Simulation summary

We ran r2SCAN+rVV10 on trigonal C1 Cr1 Ga1 Mo1 [P-3m1] and found that its formation energy per atom is -0.1 eV/atom.

We ran PBEsol on tetragonal Co5 Fe7 Pt2 [P4/mmm] and found that its a is 2.727 Å, its lattice parameter c is 21.95 Å, its crystallographic density Dx is 10.94 g/cm3, its mean distance to the closest neighbouring atom is 2.449 Å, its d_min(Pt–first shell) is 2.658 Å and its longest Pt–neighbour distance in the first coordination sphere is 2.727 Å.

When trigonal Se8 Sn4 Te2 Ti1 [P3m1] is calculated with r2SCAN+rVV10, the theoretical bandgap is 0.0 eV.

We ran r2SCAN+D3(BJ) on dimorphite (As4S3) (under an applied pressure of 1 GPa) and found that its cell volume per atom is 25 A^3/atom. As measured, As4S3 (Pnma) at ambient pressure has a volume of 26.28 Å³/atom (diffraction).

When monoclinic S1 Sb4 Se5 [C2/m] is calculated with AM05, the DOS near EF (about ±0.2 eV) is 0.136 states/eV per atom.

We ran evGW@r2SCAN on RbBiCl6 [R-3m] and found that its theoretical minimum direct band gap is 4.017 eV.

We ran LDA on CaCuO2 [P4/mmm] and found that its cell volume per atom is 11 A^3/atom.

We ran r2SCAN on tetragonal Ge2 Lu1 Os2 [I4/mmm] and found that its elastic stiffness c33 is 264.9 GPa, its elastic stiffness c44 is 60.07 GPa, its Poisson's ratio (Voigt–Reuss–Hill average) is 0.331, its speed of sound (longitudinal, polycrystalline) is 4.384 km s⁻¹, its polycrystalline transverse sound velocity is 2.205 km s⁻¹ and its Debye temperature (elastic) is 284.2 K.